PBEsol predicts that ordered W$_{0.5}$Mo$_{0.5}$O$_{3}$ (Pmm2, no. 25) has a volume per atom of 13.9 Å^3/atom.
PBE gives the epsilon-Ti$_{2}$N (100) surface (P4$_{2}$/mnm, no. 136) (14.9 Å thick film) a theoretical VBM–CBM gap of 0.00 eV.
WC predicts that the Cd$_{2}$ZnSeTe$_{2}$ (11-20) surface (P3m1, no. 156) (8.8 Å thick film) (remark: doubtful: it includes the strain energy of another functional's geometry) has a surface formation energy of 0.32 J/m^2.
MACE-MPA-0 (machine-learned potential) gives a neutral S vacancy defect (Vac$_\text{S}$) (site 2 of 2) in LiHS (Pcca, no. 54) (48 atoms per supercell, pure elements as reference) an energy of formation of 2.44 eV.
SCAN predicts that GaAl$_{2}$N$_{3}$ (P3m1, no. 156) has a theoretical width of the largest electronic gap close to E$_{F}$ of 3.346 eV and a theoretical E$_{gap}$ (HOMO-LUMO) of 3.346 eV. Measurements on GaAl2N3 (alloy, P63mc) find a band gap of 4.87 eV (film, optical transmittance and reflectance).
PET-MAD-S 1.6+D3(BJ) (machine-learned potential) predicts that NbMo2ReS8 (#6) has a volume per atom of 18.0 Å^3/atom.
PBEsol gives δ-MoN (P6$_{3}$mc, no. 186) a cell length a of 5.683 Å and a c of 5.609 Å. As measured, it has a = 5.725, c = 5.608 Å (hexagonal, superstructure cell with doubled axes).
r2SCAN gives the rutile GeO$_{2}$ (110) surface (12.5 Å thick film) a valence band maximum below the vacuum level of 8.27 eV.
HSE06@PBE predicts that Pb$_{3}$ZrSn$_{2}$O$_{9}$ (Amm2, no. 38) has a theoretical VBM–CBM gap of 3.80 eV.
PBEsol gives In$_{4}$Al$_{2}$N$_{4}$AsP (Cm, no. 8) a volume per atom of 17.1 Å^3/atom.
PBEsol gives the In3TeSeS (11-20) surface (#156) (6.2 Å thick film) a workfunction of 4.37 eV.
optB88-vdW predicts that the Ti$_{3}$CrN$_{4}$ (010) surface (C2/m, no. 12) (7.4 Å thick film) has a theoretical VBM–CBM gap of 0.00 eV.
HSE06@PBE predicts that the zinc-blende AlAs (110) surface (18.2 Å thick film) has a theoretical minimum direct energy gap of 2.239 eV. In the lab, bulk AlAs (F-43m) shows a smallest direct gap of 3.0 eV (approximate).
PBEsol gives the InGaNSb (11-20) surface (R3m, no. 160) (5.8 Å thick film) (remark: doubtful) a workfunction of 4.67 eV.
PBEsol gives the LiAg (10-10) surface (P6$_{3}$/mmc, no. 194) (12.7 Å thick film) a workfunction of 3.42 eV.
PBE gives neutral antisite S on the Al sublattice (S$_\text{Al}$) (6-fold site) in CuAl$_{5}$S$_{8}$ (F-43m, no. 216) (28-atom supercell) a mean outward relaxation of the nearest neighbours around the defect of 0.097 Å and a greatest distance moved by any host atom of 0.159 Å.